DFT results

Task: estimate the PBE result for W2TaMoP4 [No. 187].
Answer: a 3.257 Å, cell length c 25.98 Å, ρ_calc 10.70 g/cm^3 and nearest-neighbor distance averaged over all atoms 2.476 Å

Q: What does PBE give for Ga5AlN6 [R3]?
A: The a is 5.547 Å, the cell length c is 15.63 Å, the ρ_calc is 5.495 g/cm^3 and the nearest-neighbor distance averaged over all atoms is 1.941 Å.

Task: estimate the PBE result for MnFe2Ge [No. 166] ((0001) in-plane biaxial strain of -1.5%) (remark: doubtful).
Answer: a 3.967 Å, cell length c 9.977 Å, ρ_calc 8.768 g/cm^3, nearest-neighbor distance averaged over all atoms 2.431 Å, d_min(Fe–first shell) 2.426 Å and first-shell Fe bond distance (max.) 2.868 Å

Task: estimate the PBE result for Na2Bi2S3Se [Imm2] (+0.8% uniaxial strain along [001]).
Answer: a 5.720 Å, b 5.791 Å, cell length c 12.04 Å, ρ_calc 5.321 g/cm^3, nearest-neighbor distance averaged over all atoms 2.841 Å and d_min(S–first shell) 2.810 Å

Task: estimate the PBE result for SrPbRu2O6 [No. 44].
Answer: a 5.590 Å, b 7.897 Å, cell length c 5.680 Å, ρ_calc 7.854 g/cm^3 and nearest-neighbor distance averaged over all atoms 2.110 Å

Q: What does PBE give for KLaHf2O6 [P4/mmm]?
A: The a is 4.122 Å, the cell length c is 8.324 Å, the ρ_calc is 7.406 g/cm^3 and the nearest-neighbor distance averaged over all atoms is 2.227 Å.

Task: estimate the PBE result for Ge6SSe2Te3 [No. 5].
Answer: a 7.089 Å, b 12.95 Å, cell length c 7.102 Å, ρ_calc 5.487 g/cm^3, nearest-neighbor distance averaged over all atoms 2.668 Å and conventional-cell β 110.5 °

Task: estimate the LDA result for hexagonal InGaO3.
Answer: a 3.300 Å, cell length c 11.95 Å, ρ_calc 6.854 g/cm^3, nearest-neighbor distance averaged over all atoms 1.974 Å, d_min(Ga–first shell) 1.905 Å and first-shell Ga bond distance (max.) 1.943 Å
Experimentally, it has a = 3.31, c = 12.039 Å (diffraction).

Q: What does PBE give for LuZrPtAu3 [No. 8]?
A: The a is 9.552 Å, the b is 3.598 Å, the cell length c is 7.258 Å, the ρ_calc is 15.10 g/cm^3, the nearest-neighbor distance averaged over all atoms is 2.863 Å and the conventional-cell β is 111.9 °.

Task: estimate the PBEsol result for AlGa3N2Sb2 [Cm] (at 4.5 GPa).
Answer: a 11.87 Å, b 3.047 Å, cell length c 8.517 Å, ρ_calc 6.394 g/cm^3, nearest-neighbor distance averaged over all atoms 2.127 Å and d_min(Al–first shell) 1.917 Å

Q: What does PBE+D3(BJ) give for demicheleite-(Cl) (bismuth thiochloride) [No. 62] ((001) in-plane biaxial strain of +3%)?
A: The a is 8.012 Å, the b is 4.107 Å, the cell length c is 9.387 Å, the ρ_calc is 5.946 g/cm^3, the nearest-neighbor distance averaged over all atoms is 2.717 Å and the d_min(S–first shell) is 2.623 Å.
Experiment gives BiSCl (Pnma) a = 7.75, b = 3.994, c = 9.976 Å (powder X-ray diffraction, on the paper's own axes). Experiment gives unstrained BiSCl (Pnma) a density of 6.04 g/cm³ (298 K, X-ray).

Task: estimate the PBE result for BaPSe3 [P21/c] (-0.8% uniaxial strain along [001]).
Answer: a 7.136 Å, b 8.174 Å, cell length c 12.38 Å, ρ_calc 4.478 g/cm^3, nearest-neighbor distance averaged over all atoms 2.433 Å and d_min(P–first shell) 2.201 Å
As measured, BaPSe3 (P21/c) has a = 7.046 Å (single crystal, single-crystal X-ray diffraction, on the paper's own axes).

Task: estimate the PBEsol result for Ge2Sb2SeTe4 [Cm].
Answer: a 13.25 Å, b 5.935 Å, cell length c 9.318 Å, ρ_calc 6.237 g/cm^3, nearest-neighbor distance averaged over all atoms 2.800 Å and conventional-cell β 134.7 °

Task: estimate the PBEsol result for HfNiGeSi [No. 31] ((010) in-plane biaxial strain of -2.4%).
Answer: a 3.786 Å, b 5.844 Å, cell length c 5.162 Å, ρ_calc 9.826 g/cm^3, nearest-neighbor distance averaged over all atoms 2.417 Å and d_min(Ni–first shell) 2.312 Å

Task: estimate the PBEsol result for PbHfO2S [No. 25].
Answer: a 4.087 Å, b 5.102 Å, cell length c 4.087 Å, ρ_calc 8.764 g/cm^3, nearest-neighbor distance averaged over all atoms 2.313 Å and d_min(O–first shell) 2.043 Å

Task: estimate the PBE+U result for CsRbV2F10 [No. 26].
Answer: a 5.802 Å, b 8.060 Å and cell length c 10.88 Å

Q: What does PBE give for MnFeGa2F10 [C2/m]?
A: The a is 10.07 Å, the b is 3.787 Å, the cell length c is 10.07 Å, the ρ_calc is 3.873 g/cm^3, the nearest-neighbor distance averaged over all atoms is 1.915 Å and the conventional-cell β is 100.6 °.

Task: estimate the PBEsol result for Mo2Re [Fmmm] (+1% biaxial strain in the (001) plane).
Answer: a 3.132 Å, b 4.451 Å, cell length c 13.10 Å, ρ_calc 13.76 g/cm^3, nearest-neighbor distance averaged over all atoms 2.679 Å and d_min(Mo–first shell) 2.679 Å

Task: estimate the PBE result for ordered Mg0.5Zn0.5O [No. 6] ((001) in-plane biaxial strain of +0.5%).
Answer: a 5.285 Å, b 3.055 Å, cell length c 7.405 Å, ρ_calc 5.069 g/cm^3, nearest-neighbor distance averaged over all atoms 2.135 Å and d_min(O–first shell) 2.115 Å

Q: What does PBEsol give for TaNbS5 [No. 107] (at 2 GPa)?
A: The a is 6.426 Å, the cell length c is 10.97 Å, the ρ_calc is 3.184 g/cm^3, the nearest-neighbor distance averaged over all atoms is 2.288 Å, the d_min(S–first shell) is 2.236 Å and the first-shell S bond distance (max.) is 2.329 Å.

Task: estimate the PBEsol result for RuCo2Cu [No. 44] (uniaxial strain ε = -4.5% along [010]).
Answer: a 2.587 Å, b 7.773 Å, cell length c 4.453 Å, ρ_calc 10.47 g/cm^3, nearest-neighbor distance averaged over all atoms 2.447 Å and d_min(Co–first shell) 2.446 Å

Task: estimate the PBEsol result for FeSb2S4 [No. 62] (at 3 GPa) (remark: doubtful).
Answer: a 10.81 Å, b 3.572 Å, cell length c 13.12 Å, ρ_calc 5.603 g/cm^3, nearest-neighbor distance averaged over all atoms 2.317 Å and d_min(Fe–first shell) 2.163 Å
As measured, FeSb2S4 (berthierite, Pnma) at ambient pressure has a density of 4.6 g/cm³. As measured, FeSb2S4 (orthorhombic berthierite, Pnma) has a = 11.385, b = 3.765, c = 14.147 Å (Pnma setting, powder XRD, on the paper's own axes).

Q: What does PBEsol give for Au2Ag3In3 [Pmm2] (-1.5% uniaxial strain along [100])?
A: The a is 3.098 Å, the b is 9.448 Å, the cell length c is 5.097 Å, the ρ_calc is 11.82 g/cm^3, the nearest-neighbor distance averaged over all atoms is 2.889 Å and the d_min(In–first shell) is 2.871 Å.

Task: estimate the r²SCAN result for HfNbAlC [P-3m1].
Answer: a 3.185 Å, cell length c 14.12 Å, ρ_calc 8.314 g/cm^3, nearest-neighbor distance averaged over all atoms 2.385 Å, d_min(Hf–first shell) 2.235 Å and first-shell Hf bond distance (max.) 2.235 Å